Compound; Space group; Functional; Remark; Formation enthalpy [eV atom⁻¹]; measured
Ag3BiS3; R3c; LDA; doubtful: it includes the strain energy of another functional's geometry; -0.15; -
β-quartz GeO2; P6_222; PBE; -; -1.33; GeO2 (P3121): formation enthalpy -550 kJ/mol (298 K, thermochemical tables)
triclinic In2Al2As3P; P1; r2SCAN+rVV10; doubtful: it includes the strain energy of another functional's geometry; -0.48; -
orthorhombic GaAl2Sb2As; Imm2; PBE; -; -0.23; -